Relaxed structures from a DFT study of interstitial Ar in HfZrO4 (Cmmm)

They can include metastable forms and reference structures, such as a clean host or a free molecule. Learned potentials proposed many of the starting structures, and made any amorphous part.

A periodic cell (ArHf24O96Zr24, charge +1, atomic moments summing to 0.9 μB), relaxed in r2SCAN:
145
Lattice="-13.71 0 0 -6.855 -6.8707 9.7154 -6.855 6.8707 9.7154" pbc="T T T"
Hf -13.729 -0.02 0.037
O -11.679 -0.017 0.06
O -2.079 -0.021 0.124
Zr -10.281 -0.008 1.65
Zr -3.531 0.014 1.66
O -15.837 0.004 3.228
Hf -13.749 0.008 3.238
Hf -6.894 -0.014 3.248
O -11.655 -0.037 3.251
O -8.962 -0.044 3.253
O -4.819 -0.011 3.275
O -10.293 2.058 4.843
Zr -6.893 3.416 4.844
Zr -13.745 -3.392 4.861
O -10.317 -2.19 4.899
O -3.451 -2.127 4.869
O -13.778 -1.306 4.853
O -6.89 -1.338 4.862
Zr -10.316 -0.097 4.871
Zr -3.442 -0.019 4.868
O -13.755 1.327 4.856
O -6.886 1.308 4.855
O -3.449 2.103 4.876
Zr -13.787 3.435 4.863
Hf -10.354 -3.644 6.519
Hf -17.199 -3.469 6.48
O -15.102 -3.508 6.473
O -8.252 -3.469 6.458
O -5.57 -3.468 6.489
O -12.426 -3.281 6.453
O -15.81 0.001 6.471
Hf -13.732 0.017 6.472
O -11.662 -0.008 6.475
O -8.966 -0.019 6.482
Hf -6.881 -0.012 6.483
O -4.8 -0.011 6.475
Hf -10.256 3.309 6.471
Hf -17.181 3.417 6.495
O -15.097 3.417 6.497
O -12.379 3.395 6.465
O -8.203 3.366 6.488
O -5.542 3.441 6.469
O -13.812 5.576 8.039
O -6.91 -5.577 8.115
O -13.845 -5.538 8.115
O -17.201 -4.784 8.107
Zr -13.738 -3.401 8.084
Zr -6.952 -3.449 8.104
O -10.345 -2.167 8.072
O -17.15 -2.131 8.084
O -13.77 -1.312 8.093
O -6.893 -1.341 8.089
Zr -10.326 -0.066 8.079
Zr -17.138 -0.023 8.066
O -13.738 1.324 8.099
O -6.88 1.304 8.11
O -17.168 2.099 8.1
O -10.299 2.077 8.114
Zr -13.741 3.428 8.094
Zr -6.872 3.413 8.107
O -10.223 4.741 8.082
O -17.189 4.755 8.101
O -6.898 5.54 8.111
O -9.795 -4.725 8.364
O -19.243 -3.455 9.691
O -12.359 -3.474 9.675
Hf -17.159 -3.448 9.712
O -15.073 -3.422 9.721
O -8.957 -0.05 9.703
O -18.531 -0.029 9.652
O -15.836 -0.012 9.726
Hf -13.748 -0.004 9.711
O -11.644 -0.032 9.714
Hf -6.894 -0.027 9.715
O -19.24 3.428 9.72
Hf -17.157 3.413 9.725
O -15.076 3.426 9.715
O -8.216 3.416 9.731
O -12.382 3.472 9.689
Hf -10.298 3.458 9.705
O -15.843 6.847 9.7
Hf -13.743 6.847 9.709
Hf -10.286 -3.322 9.798
O -8.191 -3.303 9.804
O -13.718 -5.575 11.322
O -20.564 -5.543 11.345
O -17.165 -4.778 11.328
Zr -13.706 -3.459 11.318
O -17.201 -2.129 11.332
O -13.679 -1.344 11.309
Zr -17.278 -0.018 11.259
Zr -10.259 0.042 11.306
O -20.557 1.298 11.347
O -13.691 1.321 11.313
O -17.201 2.09 11.331
O -10.311 2.121 11.324
Zr -20.581 3.419 11.344
Zr -13.714 3.431 11.332
O -17.161 4.749 11.321
O -10.335 4.764 11.341
O -13.724 5.545 11.327
O -10.341 -4.741 11.352
Zr -20.516 -3.432 11.35
O -10.295 -2.073 11.417
O -20.519 -1.309 11.377
O -20.586 5.533 11.358
O -15.73 -0.03 12.74
O -21.927 -3.461 12.938
O -15.056 -3.486 12.91
Hf -13.656 -0.019 12.905
O -11.638 0.007 12.916
O -15.076 3.45 12.922
Hf -17.14 -3.459 12.959
Hf -10.296 -3.457 12.985
O -19.226 -3.392 13.021
O -12.381 -3.437 12.965
Hf -20.562 -0.009 12.99
O -22.66 0.051 12.967
O -21.943 3.415 12.951
O -19.246 3.42 12.972
O -12.394 3.416 12.964
Hf -10.312 3.437 12.955
Hf -17.16 3.456 12.952
O -18.43 -0.053 13.053
Zr -16.78 0.007 14.366
O -16.961 -2.155 14.543
O -13.783 -1.326 14.542
Zr -10.378 -0.017 14.522
O -13.821 1.285 14.544
O -17.05 2.048 14.464
O -10.305 -2.11 14.591
O -20.792 -1.303 14.602
O -20.534 1.318 14.632
O -10.348 2.095 14.564
Zr -13.766 3.429 14.576
Ar -18.654 -0.891 15.995
O -15.813 -0.067 16.186
Hf -13.735 -0.016 16.197
O -11.705 -0.022 16.175
O -22.853 0.064 16.212
Hf -20.964 0.13 16.229
O -18.078 1.415 16.823
Zr -24.155 -0.018 17.874
Zr -16.967 0.018 17.928
O -18.49 -0.026 19.381

A periodic cell (ArHf12O48Zr12), relaxed in r2SCAN with forces of up to 0.11 eV/Å left:
73
Lattice="6.855 -6.8707 0 -6.855 -6.8707 0 0 0 -9.7154" pbc="T T T"
O -1.34 -10.331 -9.656
Hf -6.757 -6.967 -9.682
O 4.821 -6.866 -9.671
Hf -0.064 -6.763 -9.68
O -1.308 -3.495 -9.66
Hf 3.406 -3.42 -9.694
O -2.097 -6.528 -9.474
O 0.026 -8.186 -8.165
O 0.071 -12.43 -8.118
Zr 0.09 -10.304 -8.095
O -3.405 -8.952 -8.116
O 3.413 -8.96 -8.149
Zr 3.369 -6.857 -8.117
Zr -3.523 -6.811 -8.066
O 3.416 -4.736 -8.081
Zr 0.051 -3.458 -8.069
O 0.039 -1.344 -8.078
O 0.036 -5.548 -8.018
O -3.533 -4.698 -8.018
Hf -3.357 -10.262 -6.483
O -1.287 -10.284 -6.497
O 1.359 -10.202 -6.454
Hf 3.453 -10.203 -6.469
Hf -0.035 -6.952 -6.463
O -2.098 -6.93 -6.473
O 2.067 -6.922 -6.468
O 4.756 -6.891 -6.509
Hf 6.793 -6.852 -6.487
O -1.326 -3.363 -6.478
O 1.396 -3.414 -6.466
O -4.832 -6.851 -6.449
O -3.439 -4.733 -4.957
O -0.027 -12.439 -4.874
Zr -3.502 -6.859 -4.866
O 0.001 -5.524 -4.942
O 3.51 -4.724 -4.903
Zr 0.044 -3.423 -4.88
O 0.034 -1.327 -4.868
Zr 0.057 -10.326 -4.834
O -3.394 -8.971 -4.827
Zr 3.414 -6.85 -4.845
O 3.381 -8.977 -4.748
O 0.038 -8.169 -4.739
O -2.096 -6.528 -3.415
O 1.35 -10.663 -3.254
Hf -6.743 -6.921 -3.275
O 4.841 -6.882 -3.272
Hf -0.087 -6.678 -3.266
O 2.168 -6.549 -3.268
O -1.308 -3.534 -3.277
Hf 3.408 -3.465 -3.253
O -1.329 -10.282 -3.243
O -4.709 -6.9 -3.18
Hf -3.386 -3.599 -3.246
O 1.357 -3.435 -3.238
Ar 1.276 -8.499 -2.046
O -0.082 -12.523 -1.596
Zr -0.178 -10.591 -1.584
O -3.451 -9.009 -1.626
O 3.675 -9.048 -1.617
O -0.998 -7.761 -1.563
Zr -3.055 -6.967 -1.582
Zr 3.614 -6.834 -1.624
O 0.138 -5.473 -1.6
O -3.353 -4.817 -1.585
O 3.597 -4.743 -1.594
Zr -0.032 -3.408 -1.613
O 0.008 -1.341 -1.631
O 1.335 -10.351 -0.084
O -4.712 -6.926 -0.054
O 2.093 -6.831 -0.052
Hf -3.388 -3.487 -0.008
O 1.353 -3.425 -0.001

A periodic cell (ArHf24O96Zr24, charge +2), relaxed in r2SCAN with forces of up to 0.11 eV/Å left:
145
Lattice="-13.71 0 0 -6.855 -6.8707 9.7154 -6.855 6.8707 9.7154" pbc="T T T"
O -11.639 0.019 0.027
O -4.764 -0.007 0.014
O -2.098 0.014 0.031
Hf -0.012 -0.011 0.013
Zr -10.282 -0.016 1.632
Zr -3.451 -0.001 1.639
O -11.622 -0.027 3.25
O -8.924 -0.002 3.243
Hf -6.843 -0.026 3.248
O -4.74 -0.107 3.306
O -15.797 -0.036 3.272
Hf -13.687 0.011 3.257
O -17.095 -2.361 4.848
O -10.278 -2.121 4.857
O -13.778 -1.35 4.854
O -6.863 -1.356 4.851
Zr -17.027 -0.463 4.853
Zr -10.263 -0.011 4.862
O -13.612 1.291 4.899
O -6.817 1.324 4.865
O -10.288 2.094 4.863
Zr -13.762 3.429 4.876
Ar -4.063 1.957 4.955
O -8.21 -3.459 6.445
O -4.742 -0.159 6.431
O -15.797 0.018 6.428
Hf -17.144 -3.571 6.534
O -15.07 -3.503 6.481
O -5.5 -3.475 6.469
O -12.371 -3.443 6.46
Hf -10.297 -3.442 6.451
O -11.613 -0.051 6.478
Hf -13.679 -0.021 6.48
O -8.919 -0.01 6.47
Hf -6.838 -0.041 6.471
O -12.414 3.417 6.459
Hf -10.326 3.409 6.469
O -8.23 3.419 6.492
O -15.127 3.468 6.514
O -5.515 3.564 6.5
Hf -17.149 3.78 6.721
O -10.28 -4.791 8.045
Zr -6.895 -3.448 8.045
O -17.179 2.182 8.036
O -13.716 -5.568 8.099
O -6.846 -5.563 8.092
Zr -13.697 -3.453 8.083
O -17.097 -2.127 8.06
O -10.265 -2.14 8.081
O -13.723 -1.346 8.099
O -6.867 -1.339 8.096
Zr -17.147 0.012 8.073
Zr -10.268 -0.015 8.087
O -13.724 1.306 8.083
O -6.808 1.312 8.062
O -10.302 2.109 8.09
Zr -13.723 3.413 8.113
Zr -6.86 3.421 8.109
O -10.302 4.749 8.076
O -13.711 5.528 8.119
O -6.885 5.539 8.128
O -17.13 -4.768 8.159
O -17.13 4.837 8.326
Hf -10.267 -3.515 9.631
O -19.181 -3.419 9.633
O -15.784 -6.841 9.747
O -12.359 -3.481 9.698
O -8.178 -3.488 9.716
Hf -17.091 -3.386 9.739
O -15.046 -3.447 9.717
Hf -20.557 0.008 9.707
O -18.468 0.019 9.688
O -15.807 0.01 9.699
Hf -13.714 -0.012 9.709
O -11.634 0.009 9.682
O -8.925 0.01 9.701
O -19.226 3.4 9.73
O -15.073 3.376 9.73
O -12.372 3.432 9.713
O -8.213 3.426 9.719
Hf -10.289 3.469 9.682
Hf -13.706 6.862 9.723
Hf -17.151 3.343 9.817
O -10.336 -2.06 11.141
Zr -20.406 -3.453 11.225
O -17.171 -4.755 11.326
Zr -13.707 -3.455 11.319
O -20.5 -1.335 11.299
O -13.726 -1.342 11.316
Zr -17.141 -0.026 11.338
Zr -10.292 0.029 11.289
O -20.568 1.307 11.341
O -13.695 1.302 11.339
O -10.303 2.084 11.262
Zr -20.573 3.43 11.342
Zr -13.716 3.419 11.332
O -13.707 5.532 11.342
O -13.66 -5.562 11.362
O -20.571 -5.538 11.354
O -10.336 -4.712 11.369
O -17.174 -2.123 11.355
O -17.153 2.076 11.395
O -17.14 4.733 11.351
O -10.283 4.728 11.367
O -20.571 5.545 11.352
Hf -10.375 -3.166 12.744
O -21.918 -2.896 12.739
O -15.078 -3.46 12.942
O -22.66 -0.053 12.925
O -11.615 -0.098 12.938
Hf -20.558 -0.031 12.949
O -15.793 -0.024 12.948
Hf -13.715 -0.024 12.946
Hf -10.288 3.276 12.888
O -21.931 3.366 12.945
O -12.354 3.385 12.947
O -19.258 -3.487 12.975
Hf -17.166 -3.472 12.968
O -12.382 -3.349 12.956
O -18.484 -0.021 12.958
O -19.23 3.427 12.966
Hf -17.147 3.431 12.986
O -15.059 3.409 12.954
O -22.309 -4.164 13.433
Zr -13.811 -3.411 14.587
O -10.283 -2.187 14.571
O -17.148 -2.138 14.57
O -20.549 -1.339 14.592
O -13.749 -1.335 14.573
Zr -23.981 -0.046 14.571
Zr -17.137 -0.021 14.575
O -20.589 1.288 14.573
O -13.68 1.29 14.575
O -10.3 2.006 14.579
O -17.145 2.093 14.574
Zr -20.588 3.397 14.568
Zr -13.706 3.396 14.552
O -22.664 -0.097 16.222
O -11.61 -0.106 16.221
Hf -20.557 -0.026 16.202
O -18.481 -0.021 16.2
O -15.789 -0.025 16.195
Hf -13.709 -0.026 16.205
Zr -17.13 -0.026 17.809
Zr -23.996 0.064 17.864

A periodic cell (ArHf12O48Zr12, charge +2), relaxed in HSE06 with forces of up to 0.34 eV/Å left:
73
Lattice="6.855 -6.8707 0 -6.855 -6.8707 0 0 0 -9.7154" pbc="T T T"
O -1.333 -10.272 -9.696
O -4.763 -6.96 -9.663
Hf 0.035 -0.046 -9.698
Hf -3.427 -10.198 -9.621
O 4.801 -6.962 -9.558
O 0.063 -12.431 -8.128
Zr 0.03 -10.329 -8.111
O 3.369 -9.012 -8.116
O 0.055 -8.211 -8.098
Zr -3.311 -6.86 -8.107
Zr 3.238 -6.898 -8.128
O 0.077 -5.613 -8.122
O -3.433 -4.803 -8.116
O 3.345 -4.79 -8.122
Zr 0.007 -3.492 -8.121
O 0.051 -1.386 -8.108
O -3.399 -8.98 -8.035
O 4.825 -6.882 -6.707
O -1.343 -10.354 -6.517
O 1.328 -10.306 -6.455
Hf -6.785 -6.899 -6.539
O -4.752 -6.914 -6.54
O -2.084 -6.878 -6.452
Hf 0.023 -6.91 -6.461
Hf -3.434 -3.456 -6.495
O -1.339 -3.52 -6.534
O 1.325 -3.477 -6.47
Hf 3.417 -3.511 -6.468
O 2.167 -6.947 -6.371
Zr 3.825 -6.915 -5.077
O -0.092 -12.459 -4.894
Zr -0.048 -10.328 -4.877
O -3.448 -9.047 -4.854
O 3.574 -9.022 -4.88
Zr -3.552 -6.946 -4.926
O 3.471 -4.871 -4.896
O -3.48 -4.836 -4.895
Zr -0.032 -3.446 -4.889
O -0.142 -1.333 -4.908
O -0.158 -8.21 -4.835
O 0.014 -5.587 -4.822
O -1.363 -10.342 -3.264
O 1.325 -10.333 -3.261
Ar 1.961 -7.568 -3.348
O -4.846 -6.942 -3.273
Hf -3.418 -3.582 -3.268
Hf 3.403 -3.504 -3.265
O 1.291 -3.339 -3.301
Hf -0.018 -0.021 -3.256
O -2.326 -6.853 -3.244
O 4.734 -6.907 -3.248
Hf -0.441 -6.817 -3.247
O -1.346 -3.587 -3.25
O 2.731 -5.23 -2.168
O -0.11 -8.211 -1.7
O -0.041 -5.592 -1.664
O -0.025 -12.459 -1.616
Zr -0.035 -10.335 -1.639
O -3.494 -9.043 -1.646
O 3.533 -9.047 -1.649
Zr -3.599 -6.937 -1.588
O -3.497 -4.841 -1.62
Zr 0.011 -3.462 -1.647
O -0.105 -1.351 -1.626
Zr 3.739 -7.022 -1.469
O 3.923 -4.825 -1.416
O 1.329 -10.304 -0.052
O 2.133 -6.977 -0.126
O -2.105 -6.933 -0.058
Hf 0.005 -6.932 -0.043
Hf -3.427 -3.482 -0.01
O -1.328 -3.504 -0.012
O 1.355 -3.472 -0.046

A periodic cell (ArHf12O48Zr12, charge +1, net moment 1 μB), relaxed in HSE06:
73
Lattice="6.855 -6.8707 0 -6.855 -6.8707 0 0 0 -9.7154" pbc="T T T"
O -1.296 -10.2 -9.65
O -4.779 -6.931 -9.672
O -1.32 -3.454 -9.706
Hf -0.002 -0.038 -9.696
Hf -3.404 -10.231 -9.646
O 4.768 -6.921 -9.605
O 0.063 -12.423 -8.12
Zr 0.078 -10.318 -8.097
O 3.365 -9 -8.104
O 0.084 -8.203 -8.07
Zr 3.255 -6.887 -8.138
Zr -3.345 -6.85 -8.106
O 0.056 -5.605 -8.109
O -3.435 -4.791 -8.127
O 3.358 -4.787 -8.1
Zr 0.03 -3.492 -8.112
O 0.05 -1.376 -8.107
O -3.413 -8.962 -8.042
O 4.83 -6.906 -6.697
O -1.324 -10.329 -6.532
Hf -6.78 -6.892 -6.533
O -4.748 -6.91 -6.512
O -2.083 -6.871 -6.464
Hf -3.417 -3.468 -6.483
O -1.319 -3.524 -6.531
O 1.336 -3.465 -6.458
Hf 3.436 -3.455 -6.465
O 1.34 -10.3 -6.418
Hf 0.02 -6.908 -6.44
O 2.161 -6.945 -6.366
Zr 3.811 -6.895 -5.069
O 3.544 -4.858 -4.957
O -0.113 -12.458 -4.896
Zr -0.083 -10.324 -4.863
O 3.629 -9.044 -4.891
Zr -3.507 -6.996 -4.908
O -3.457 -4.845 -4.889
Zr -0.023 -3.426 -4.878
O -0.093 -1.331 -4.903
O -3.439 -9.059 -4.819
O -0.21 -8.205 -4.832
O 0.054 -5.574 -4.813
Ar 1.93 -7.802 -3.44
O 1.308 -10.386 -3.254
O 4.768 -6.954 -3.262
O -4.824 -6.917 -3.27
Hf -3.413 -3.602 -3.255
O 1.286 -3.305 -3.279
Hf -0.003 -0.01 -3.251
O -1.375 -10.369 -3.248
O -2.281 -6.83 -3.227
Hf -0.389 -6.757 -3.207
Hf 3.365 -3.671 -3.196
O -1.335 -3.593 -3.243
O 2.5 -5.498 -2.611
O -3.497 -9.043 -1.652
O 3.524 -9.024 -1.656
O -0.092 -8.197 -1.698
O -0.032 -12.451 -1.61
Zr -0.069 -10.338 -1.628
Zr -3.587 -6.964 -1.586
O -0.112 -5.564 -1.591
O -3.467 -4.836 -1.604
Zr 0.002 -3.437 -1.63
O -0.058 -1.34 -1.62
Zr 3.642 -6.886 -1.538
O 3.913 -4.763 -1.375
O 1.338 -10.3 -0.058
O 2.098 -6.944 -0.11
O -2.116 -6.954 -0.038
Hf -0.014 -6.94 -0.017
O 1.36 -3.487 -0.046
Hf -3.42 -3.434 -0.026

A periodic cell (ArHf12O48Zr12), relaxed in HSE06 with forces of up to 0.26 eV/Å left:
73
Lattice="6.855 -6.8707 0 -6.855 -6.8707 0 0 0 -9.7154" pbc="T T T"
Hf -3.396 -10.23 -9.687
O -4.786 -6.897 -9.687
O -1.306 -3.495 -9.687
Hf -0.011 -0.042 -9.686
O -1.287 -10.221 -9.62
O 4.765 -6.886 -9.628
O 0.043 -12.429 -8.098
Zr 0.113 -10.324 -8.099
O 3.369 -8.968 -8.099
O -3.411 -8.912 -8.104
O 0.11 -8.202 -8.101
Zr -3.393 -6.801 -8.096
Zr 3.327 -6.849 -8.093
O 0.017 -5.606 -8.096
O -3.442 -4.756 -8.093
O 3.374 -4.755 -8.1
Zr 0.046 -3.505 -8.096
O 0.004 -1.383 -8.098
O -1.279 -10.217 -6.564
O 4.759 -6.892 -6.555
Hf 3.448 -10.277 -6.454
Hf -3.38 -10.226 -6.508
O -4.791 -6.897 -6.513
O -2.116 -6.905 -6.457
Hf -0.013 -6.937 -6.458
O -1.306 -3.481 -6.501
O 1.361 -3.479 -6.458
Hf -0.024 -0.04 -6.508
O 1.352 -10.301 -6.408
O 2.097 -6.903 -6.371
O 3.789 -4.74 -5.097
O -0.078 -12.466 -4.883
Zr -0.083 -10.363 -4.86
Zr -3.561 -6.975 -4.898
Zr 3.568 -6.763 -4.884
O -0.005 -5.574 -4.857
O -3.44 -4.826 -4.891
Zr 0.008 -3.438 -4.872
O 0.016 -1.356 -4.879
O -3.485 -9.033 -4.813
O 3.554 -9.023 -4.848
O -0.161 -8.211 -4.81
O -1.383 -10.378 -3.251
O 1.282 -10.498 -3.236
Ar 1.852 -8.045 -3.167
O 4.824 -7.078 -3.244
O -4.812 -6.885 -3.234
O -2.262 -6.803 -3.246
Hf -0.369 -6.765 -3.246
O 2.646 -5.761 -3.24
Hf 3.354 -3.775 -3.245
Hf -3.401 -3.603 -3.239
O -1.321 -3.588 -3.247
O 1.306 -3.411 -3.238
Hf 0.002 -0.031 -3.242
O -3.478 -9.036 -1.67
O -0.214 -8.213 -1.657
O -0.095 -12.468 -1.596
Zr -0.123 -10.368 -1.617
O 3.605 -9.037 -1.618
Zr -3.544 -6.979 -1.581
Zr 3.599 -6.755 -1.589
O -0.001 -5.577 -1.632
O -3.436 -4.831 -1.589
Zr -0.012 -3.438 -1.611
O 0.008 -1.358 -1.6
O 3.819 -4.732 -1.397
O 1.345 -10.297 -0.085
O 2.108 -6.902 -0.119
Hf 3.442 -10.286 -0.026
O -2.112 -6.891 -0.015
Hf -0.011 -6.935 -0.026
O 1.355 -3.484 -0.028

A periodic cell (ArHf12O48Zr12, charge -1, net moment 1 μB), relaxed in HSE06 with forces of up to 0.11 eV/Å left:
73
Lattice="6.855 -6.8707 0 -6.855 -6.8707 0 0 0 -9.7154" pbc="T T T"
O -1.338 -10.347 -9.668
Hf -0.037 -6.869 -9.711
Hf 6.835 -6.886 -9.707
O 4.782 -6.862 -9.643
O -2.136 -6.789 -9.64
O -1.297 -3.557 -9.609
O 0.057 -12.42 -8.092
Zr 0.084 -10.315 -8.109
O -3.447 -8.955 -8.126
O 3.408 -8.977 -8.11
O -0.009 -8.222 -8.109
Zr 3.375 -6.851 -8.106
Zr -3.491 -6.834 -8.08
O 3.368 -4.745 -8.098
Zr 0.072 -3.479 -8.077
O 0.026 -1.363 -8.117
O 0.028 -5.564 -8.038
O -3.465 -4.752 -8.042
Hf -3.373 -10.262 -6.496
O -1.302 -10.269 -6.535
O 1.352 -10.265 -6.463
Hf 3.456 -10.239 -6.473
O -2.113 -6.952 -6.484
O -4.795 -6.901 -6.451
Hf -0.004 -6.939 -6.465
O 2.071 -6.917 -6.463
O 4.741 -6.92 -6.513
Hf 6.792 -6.92 -6.493
O -1.312 -3.364 -6.485
O 1.372 -3.425 -6.444
O -0.054 -12.429 -4.954
O 3.539 -4.731 -4.955
Zr -0.005 -10.342 -4.864
Zr -3.448 -6.92 -4.872
O -0.095 -5.516 -4.938
O -3.382 -4.791 -4.925
Zr 0.027 -3.402 -4.869
O -3.439 -8.994 -4.821
O 3.405 -9.014 -4.77
O 0.042 -8.191 -4.759
Zr 3.406 -6.858 -4.791
O 0.002 -1.321 -4.819
O 2.051 -6.275 -3.364
Hf 0.032 -13.64 -3.253
O 1.271 -10.733 -3.315
O -1.367 -10.319 -3.268
O -2.116 -6.735 -3.275
Hf -0.044 -6.678 -3.255
O 4.848 -6.718 -3.29
Hf -3.385 -3.634 -3.263
O -1.326 -3.58 -3.291
Hf 3.358 -3.565 -3.261
O -4.739 -6.851 -3.221
O 1.3 -3.427 -3.208
Ar 1.797 -8.553 -2.49
O -3.414 -9.002 -1.656
Zr 3.498 -6.854 -1.653
O -0.007 -1.306 -1.651
O -0.074 -12.399 -1.564
Zr -0.161 -10.333 -1.614
O -0.406 -8.133 -1.565
Zr -3.368 -6.936 -1.601
O -0.036 -5.492 -1.571
O -3.437 -4.81 -1.581
O 3.522 -4.749 -1.574
Zr -0.126 -3.365 -1.597
O 3.931 -9.086 -1.541
O 1.339 -10.239 -0.094
O -4.766 -6.895 -0.03
O 2.053 -6.943 -0.011
Hf -3.384 -3.435 0
O 1.322 -3.42 -0.044
Hf 3.399 -3.416 -0.003

A periodic cell (ArHf12O48Zr12, charge -2), relaxed in HSE06 with forces of up to 0.19 eV/Å left:
73
Lattice="6.855 -6.8707 0 -6.855 -6.8707 0 0 0 -9.7154" pbc="T T T"
O -1.349 -10.297 -9.657
Hf -0.037 -6.87 -9.71
O 4.772 -6.875 -9.657
Hf -3.394 -3.434 -9.713
O -2.137 -6.792 -9.624
O -1.295 -3.515 -9.621
O 0.045 -12.416 -8.094
Zr 0.052 -10.311 -8.109
O -3.464 -8.955 -8.119
O 3.439 -8.976 -8.106
O -0.015 -8.2 -8.106
Zr 3.373 -6.864 -8.107
Zr -3.501 -6.844 -8.082
O 3.377 -4.758 -8.094
Zr 0.073 -3.458 -8.083
O 0.03 -1.348 -8.119
O 0.026 -5.545 -8.041
O -3.457 -4.758 -8.042
Hf -3.358 -10.261 -6.489
O -1.312 -10.244 -6.513
O 1.357 -10.238 -6.469
Hf 3.435 -10.243 -6.468
O -2.119 -6.961 -6.487
Hf -0.012 -6.931 -6.47
O 2.066 -6.935 -6.466
O 4.736 -6.93 -6.513
Hf 6.784 -6.912 -6.488
O -1.313 -3.344 -6.487
O -4.799 -6.901 -6.447
O 1.368 -3.402 -6.446
O -0.063 -12.419 -4.977
O -0.082 -5.493 -4.953
O -3.348 -4.811 -4.952
O 3.485 -4.756 -4.977
Zr -3.452 -6.931 -4.869
Zr 0.019 -3.373 -4.869
Zr 0.011 -10.3 -4.794
O -3.435 -9.006 -4.805
O 3.402 -9.033 -4.751
O 0.022 -8.143 -4.752
Zr 3.411 -6.874 -4.794
O -0.001 -1.298 -4.805
Hf 0.052 -13.562 -3.254
O 1.366 -10.887 -3.337
O -1.427 -10.465 -3.286
O -2.118 -6.711 -3.281
O 4.849 -6.708 -3.283
Hf -0.05 -6.621 -3.255
O 2.056 -6.287 -3.341
Hf -3.384 -3.685 -3.252
O -1.315 -3.597 -3.281
Hf 3.37 -3.611 -3.254
O -4.726 -6.875 -3.214
O 1.293 -3.428 -3.213
Ar 1.715 -8.588 -2.558
Zr -0.063 -10.293 -1.669
O -3.412 -9.014 -1.669
Zr 3.488 -6.88 -1.667
O -0.018 -1.288 -1.668
O 3.864 -9.089 -1.575
O -0.432 -8.084 -1.575
Zr -3.348 -6.954 -1.597
O -0.025 -5.473 -1.553
O -3.407 -4.833 -1.553
Zr -0.092 -3.348 -1.597
O -0.056 -12.397 -1.547
O 3.476 -4.777 -1.547
Hf -3.408 -10.29 -0.006
O 1.372 -10.209 -0.023
O 2.053 -6.967 -0.022
O -4.765 -6.904 -0.036
Hf 6.833 -6.88 -0.004
O 1.332 -3.4 -0.038

A periodic cell (ArHf12O48Zr12, charge -2), relaxed in HSE06 with forces of up to 0.11 eV/Å left:
73
Lattice="6.855 -6.8707 0 -6.855 -6.8707 0 0 0 -9.7154" pbc="T T T"
Hf -3.386 -10.287 -9.701
Hf -6.842 -6.874 -9.709
Hf -0.04 -6.865 -9.705
O 4.763 -6.827 -9.664
O -1.353 -10.296 -9.638
O 1.382 -10.21 -9.632
O -2.131 -6.765 -9.601
O -1.297 -3.478 -9.633
O 0.043 -12.421 -8.081
Zr 0.015 -10.314 -8.081
O -3.462 -8.932 -8.107
O 3.448 -8.941 -8.096
O 0.007 -8.179 -8.093
Zr 3.355 -6.859 -8.109
Zr -3.498 -6.816 -8.07
O 3.377 -4.747 -8.077
Zr 0.054 -3.452 -8.072
O 0.021 -1.333 -8.113
O 0.027 -5.531 -8.037
O -3.447 -4.741 -8.035
Hf -3.366 -10.239 -6.478
O -1.334 -10.217 -6.482
O 1.358 -10.233 -6.454
Hf 3.417 -10.238 -6.454
O -2.118 -6.928 -6.477
Hf -0.029 -6.918 -6.465
O 2.077 -6.892 -6.461
O 4.733 -6.897 -6.526
Hf 6.806 -6.9 -6.477
O -1.316 -3.333 -6.471
O -4.798 -6.871 -6.433
O 1.358 -3.386 -6.44
O 3.48 -4.74 -4.951
O -0.12 -12.434 -4.947
Zr -3.446 -6.888 -4.852
Zr 3.438 -6.822 -4.864
O -0.046 -5.488 -4.919
O -3.319 -4.788 -4.934
Zr 0.013 -3.363 -4.852
O -3.437 -8.974 -4.803
O 3.383 -8.973 -4.762
O 0.019 -8.119 -4.778
O 0.012 -1.293 -4.802
Zr 0.027 -10.288 -4.726
O 1.424 -10.968 -3.371
O -1.428 -10.486 -3.257
O 4.794 -6.848 -3.266
O -2.099 -6.74 -3.275
Hf -0.034 -6.646 -3.256
O 2.16 -6.401 -3.314
O -1.312 -3.552 -3.257
Hf 0.072 -13.572 -3.248
O -4.728 -6.882 -3.197
Hf -3.408 -3.62 -3.221
Hf 3.409 -3.539 -3.235
O 1.31 -3.439 -3.209
Ar 1.602 -8.595 -2.603
Zr 0.03 -10.293 -1.672
O -0.069 -12.411 -1.553
O -3.418 -8.994 -1.64
O 3.796 -9.022 -1.558
Zr -3.31 -6.938 -1.585
Zr 3.564 -6.853 -1.625
O 0.007 -5.48 -1.564
Zr -0.055 -3.354 -1.591
O -0.02 -1.285 -1.646
O -0.462 -8.088 -1.519
O -3.343 -4.827 -1.548
O 3.473 -4.77 -1.545
O 2.082 -6.938 -0.079
Hf 3.437 -10.289 0
O -4.756 -6.873 -0.032
O 1.338 -3.397 -0.015
